DFT results

## Al3Au5CuZr3 in Imm2, #44
HSE06 results
calculated E_g: 0.00 eV

## ZnGeTeO6 in P312, #149
HSE06 results
calculated E_g: 3.93 eV

## TaGaO4 in Cmmm, #65, +2% uniaxial strain along [100]
rSCAN results
calculated E_g: 2.39 eV
observed: unstrained TaGaO4 (P2/c): band gap 4.61 eV (powder, diffuse reflectance)

## Cd2ZnBeS2Se2 in Pm, #6
GW (G0W0 from r²SCAN) results
calculated E_g: 2.83 eV

## Cs2RbMg3H9 in R-3m
DD-RSH-CAM results
calculated E_g: 5.03 eV

## gamma-MoC in P-6m2, #187, +1% biaxial strain in the (0001) plane
TM results
calculated E_g: 0.00 eV
observed: unstrained MoC (phase not stated): band gap 0 eV (a metal, no gap)

## Sc2AgLiSe3Te in P1, #1
HSE06 results
calculated E_g: 2.48 eV

## PtB in Cmcm, #63
HISS results
calculated E_g: 0.00 eV

## In2Se5 in I4/m, #87
WC results
calculated E_g: 1.24 eV

## Al5As2Bi3 in R3m, #160
MN15 results
calculated E_g: 1.53 eV

## NaLiH4O2BrI in Pm, at 2 GPa
DD-r²SCANH results
calculated E_g: 6.74 eV

## LaK3Br6 in C2/m, #12
r²SCAN+D3(BJ)-ATM results
calculated E_g: 4.49 eV